First-principles data

Compound & Space group & System & Theory & Remark & Result & measured \\
\hline
trigonal MgZn5O6 (magnesium zinc oxide) & P3m1 & +1.6% biaxial strain in (10-10), no Poisson relaxation & rigid-ion Morse (force field) & - & strain energy per atom 5.447 meV atom⁻¹; average in-plane stress (σ_xx + σ_yy)/2 (tensile > 0) 4.511 GPa & - \\
cubic Li-Tl-Al compound Li2TlAl & Fm-3m & - & PET-MAD-S 1.6 (machine-learned potential) & without LO-TO splitting & ω_max(Γ) 337 cm-1 & - \\
orthorhombic Sr-Hf-Mn-Ga compound SrHfMn2Ga10 & Pmmm & +2.4% (001) biaxial strain & GGA-PBEsol & - & average DOS within approximately ±0.4 eV of the Fermi level 0.634 states/eV per atom & - \\
hexagonal ZrWC2 (zirconium tungsten carbide) & P-6m2 & +2.4% (0001) biaxial strain & SevenNet-l3i5 (machine-learned potential) & - & V/N 12.5 Å3/atom & - \\
3R-WS2 & R3m & at 3 GPa & GW (G₀W₀@PBE) & - & calculated energy gap 1.09 eV & WS2 (3R, R3m) at ambient pressure: optical gap 2.07 eV \\
monoclinic yttrium scandate (YScO3) & P2/m & +1% biaxial strain in (001), no Poisson relaxation & GGA-PBE & - & mean nearest-neighbor separation 2.158 Å; shortest center-to-vertex distance in the O coordination polyhedron 2.038 Å; maximum first-shell bond length around oxygen 2.907 Å & - \\
zincblende gallium(III) phosphide & - & +1.6% (001) biaxial strain & GGA-PBE & - & calculated minimum direct energy gap 1.330 eV & unstrained GaP (F-43m): smallest direct gap 2.78 eV (E0 end point of the alloy series) \\
monoclinic SnZn2SeTe2 & Cm & - & r²SCAN & - & volumetric mass density 5.361 g/cc; mean nearest-neighbor separation 2.625 Å; lattice constant a 15.78 Å; unit-cell parameter b 4.311 Å; c-axis length 10.70 Å; β (conventional cell) 96.74 degrees & - \\